[DFT (r2SCAN)] Sn₅In₂Ir₅ (I4mm): atomic volume = 19.9 Å^3/atom
[DFT (r2SCAN)] SnBe₂SiAs₄ (I-4): atomic volume = 20.6 Å^3/atom
[DFT (r2SCAN)] NaB₆ (Pm-3m): minimum plasma energy over polarizations = 4.98 eV, second-highest principal plasma energy divided by the highest = 1, solar absorptance α_s (flat surface) = 34 %, visible light transmittance of a film 10 nm thick = 96 %, plasmonic figure of merit −ε′/ε″ at 800 nm = 6.43, reflectance at 800 nm = 90 %
[DFT (r2SCAN)] Bi₃PbIn₄ (I4/mcm), (101) surface: surface energy = 0.33 J/m2
[DFT (r2SCAN)] Fe₄ZrY (F-43m), (100) surface: surface energy = 2.07 J/m2
[r²SCAN+rVV10] S₄N₂ (P4₂nm): volumetric mass density = 2.24 g cm⁻³, energy relative to competing phases = 435 meV atom⁻¹, cohesive energy of the solid = 3.21 eV atom⁻¹; vs lab value: S4N2 (phase not stated): density 2.21 g/cm³
[evGW0 from r²SCAN] CdSiP₂ (I-42d): minimum direct band gap (evGW0) = 2.19 eV; vs lab value: smallest direct gap 2.71 eV (300 K, reflectance spectra)
[TASK] AlInCu₂S₄ (I-4): calculated offset of the lowest direct gap above the band gap from the TASK meta-GGA = 0.00 eV
[r²SCAN+U, with a whole hole] NiNd₂BaO₅ (Immm), element: O, hole: whole: O K-edge first inflection point (r2SCAN+U) = 530.3 eV, position of the lowest-energy peak in the oxygen K-edge X-ray absorption spectrum from r²SCAN+U = 534.5 eV, absorption cross section at the first peak of the O K edge (r2SCAN+U) = 1.192 Mb, energy of the strongest O K-edge peak in r2SCAN+U = 534.5 eV
[Boltzmann equation in r²SCAN+U] CaCu2V2O8 (P-1), temperature: 300: average frequency-normalised phonon broadening at room temperature at the r2SCAN+U level = 5.4 %, relative contribution of phonon coherences to the lattice thermal conductivity at room temperature (BTE, r2SCAN+U) = 30.00 %
[DFT (r2SCAN)] Ce3HfSb5 (P63/mcm): atomic volume = 27.8 Å^3/atom
[r²SCAN+rVV10] SnCdO₃ (Pnma): G = 84 GPa, Young's modulus of elasticity = 220 GPa
[PBE0] SnZrO₄ (P2/c): ion-clamped dielectric constant = 4.11, lowest optical phonon frequency at Γ = 139 1/cm, ω_max(Γ) with LO–TO splitting = 766 1/cm
[r²SCAN+rVV10] SmO₃H₃ (P6₃/m), (10-10) surface: surface energy = 0.57 J/m2
[Boltzmann equation in r²SCAN] B1 SrO: proportion of κ_L due to wave-like phonon tunnelling at room temperature (Boltzmann equation, r2SCAN) = 0.83 %, lattice thermal conductivity anisotropy ratio κ_max/κ_min at room temperature (BTE, r2SCAN) = 1.00, 300 K lattice thermal conductivity (LTC) in the lowest-κ direction from r2SCAN Boltzmann transport calculations = 13.44 W/m·K, average relative linewidth ⟨Γ/ω⟩ at room temperature from the r2SCAN phonon Boltzmann equation = 2.86 %, lattice thermal conductivity (κ_xx + κ_yy + κ_zz)/3 at room temperature (r2SCAN, BTE) = 13.44 W/m·K, mean phonon thermal conductivity κ_ph at room temperature and 20 nm grain size calculated with the r2SCAN functional = 4.18 W/m·K; vs lab value: thermal conductivity 10 W/(m K) (300 K)
[hybrid DFT (HSE06)] Zn₂MgTe₃ (Cc): calculated smallest valence-to-conduction band separation at the same k-point = 2.52 eV, bandgap calculated with spin–orbit coupling (SOC) = 2.22 eV